Calculations on monoclinic ordered Hg$_{0.25}$Zn$_{0.5}$Cd$_{0.25}$S$_{0.25}$Se$_{0.75}$ (space group Cm, #8) ((001) in-plane biaxial strain of -1.5%) with PET-OMat-S (machine-learned potential) yield a V/N of 25.5 Å^3/atom.
Calculations on tetragonal In$_{5}$Au (space group P4/mmm, #123) with DFT-PBEsol yield a heat of formation of -0.05 eV per atom.
With DFT-PBEsol, we obtain for cubic AlAgPdHf (space group F$\bar{4}$3m, #216) a lowest optical-branch frequency at the BZ center (negative for an imaginary mode) of 99.90 cm⁻¹, an electron-phonon interaction constant lambda of 0.615 and a mean free path l$_{e}$ of conduction electrons at 300 K of 4.077 nm.
With r2SCAN+rVV10, we obtain for trigonal PtWHfS$_{6}$ (space group P3m1, #156) a density ρ of 6.984 g/cc, an avg. NN distance r$_{NN}$ of 2.447 Å, a lattice constant a of 3.479 Å, a c-axis length of 17.00 Å and an average of the 6 shortest interatomic distances from the W site of 2.457 Å.
With DFT-PBEsol, we obtain for hexagonal Ti$_{2}$S (space group P6$_{3}$/mmc, #194) (remark: without LO-TO splitting) a highest optical phonon frequency at Γ of 371 cm⁻¹.
With PET-OMAD-S (machine-learned potential), we obtain for rhombohedral AuMg$_{2}$N (space group R3m, #160) a stiffness matrix element C44 of 35.63 GPa, a Poisson's ratio ν$_{H}$ in the Hill approximation of 0.292, a longitudinal acoustic velocity (polycrystalline average) of 4.497 km s⁻¹, an isotropic aggregate V$_{S}$ of 2.438 km s⁻¹ and a Debye temperature from elastic wave velocities of 334.1 K.
With DFT-PBEsol, we obtain for emplectite (BiCuS$_{2}$) a lowest optical-branch frequency at the BZ center (negative for an imaginary mode) of 25.30 cm⁻¹, an orientation-averaged phonon thermal conductivity at 300 K of 2.711 W/mK and an average κ$_{L}$ at 300 K (isotopically pure) of 2.715 W/mK. When it is measured, the thermal conductivity is 0.5 W/(m K) (300 K).
With hybrid DFT (HSE06), we obtain for Na2LiTl2Br5 (space group C2/m) an electron effective mass m* of 0.66 m_0.
With DFT (LDA), we obtain for hexagonal InAu (space group P6$_{3}$/mmc, #194) a V/N of 21.3 Å^3/atom.
With DFT (LDA), we obtain for Nb2CrMn (space group Fm-3m) a lowest optical-branch frequency at the BZ center (negative for an imaginary mode) of 242.1 cm⁻¹.
With PET-OMat-S (machine-learned potential), we obtain for BaGa3Al4 (space group P4/mmm) a V/N of 21.6 Å^3/atom.
Calculations on rhombohedral InPd$_{2}$Sr (space group R$\bar{3}$m, #166) with DFT (r2SCAN) yield an intrinsic resistivity at 300 K of 9.7 μΩ cm.
With PBEsol+SOC, we obtain for Co3Ni (space group Pm-3m) a D(E) averaged from about 0.4 eV below to about 0.4 eV above E$_{F}$ of 1.105 states/eV per atom, a largest single-site spin moment (m$_{max}$) of 1.660 μB and a maximum absolute local orbital moment of 0.075 μB.
With DFT (r2SCAN), we obtain for monoclinic TlHg$_{2}$LiSe$_{2}$S$_{2}$ (space group C2, #5) a reciprocal of the direction-averaged inverse hole effective mass of 0.218 m_0, a frequency of the highest optical mode at Γ in the computed cell of 372.9 cm⁻¹ and a formation energy referenced to the I$\bar{4}$2m phases of LiHg$_{2}$TlS$_{4}$ and LiHg$_{2}$TlSe$_{4}$ of 1.578 meV per atom.
With DFT-PBEsol, we obtain for tetragonal Al$_{3}$Pt$_{4}$Ti (space group P4/mmm, #123) a D(E) averaged from about 0.2 eV below to about 0.2 eV above E$_{F}$ of 0.480 states/eV per atom.
With RPA@r2SCAN, we obtain for orthorhombic CoYC$_{2}$ (space group Amm2, #38) a heat of formation of -0.39 eV per atom.
Calculations on tetragonal Ga$_{2}$AgLiS$_{4}$ (space group I$\bar{4}$2m, #121) ((001) plane strained biaxially by +2.4%, remaining dimensions unchanged) with HISS yield a lowest optical-branch frequency at the BZ center (negative for an imaginary mode) of 66.02 cm⁻¹.
With hybrid DFT (HSE06), we obtain for tetragonal Ir$_{2}$RhNb (space group P4/mmm, #123) (lattice parameters set to NbRhCo$_{2}$ values) a lowest optical-branch frequency at the BZ center (negative for an imaginary mode) of 194.8 cm⁻¹.
Calculations on monoclinic ScSrS$_{2}$Cl (space group C2/m, #12) with WC (remark: doubtful: it includes the strain energy of another functional's geometry) yield a heat of formation of -2.03 eV per atom.
Calculations on orthorhombic Au$_{5}$AgTi$_{2}$ (space group Cmmm, #65) with DFT-PBEsol yield a heat of formation of -0.30 eV per atom.
With rSCAN, we obtain for tetragonal AlInCuLiSe$_{4}$ (space group I$\bar{4}$, #82) an electron effective mass m* of 0.19 m_0.
With DFT (LDA), we obtain for Al₂GaYN₄ (space group P4̄2m, no. 111) (cell parameters taken from InGaAl₂N₄) a calculated VBM–CBM gap of 2.16 eV.
With HSE12s, we obtain for TiPtAu (space group P4/nmm) a D(E) averaged from about 0.2 eV below to about 0.2 eV above E$_{F}$ of 0.283 states/eV per atom.
Calculations on orthorhombic Co$_{4}$Zr$_{3}$Ge$_{4}$ (space group Immm, #71) with DFT-PBEsol (remark: without LO-TO splitting) yield a highest optical phonon frequency at Γ of 306 cm⁻¹.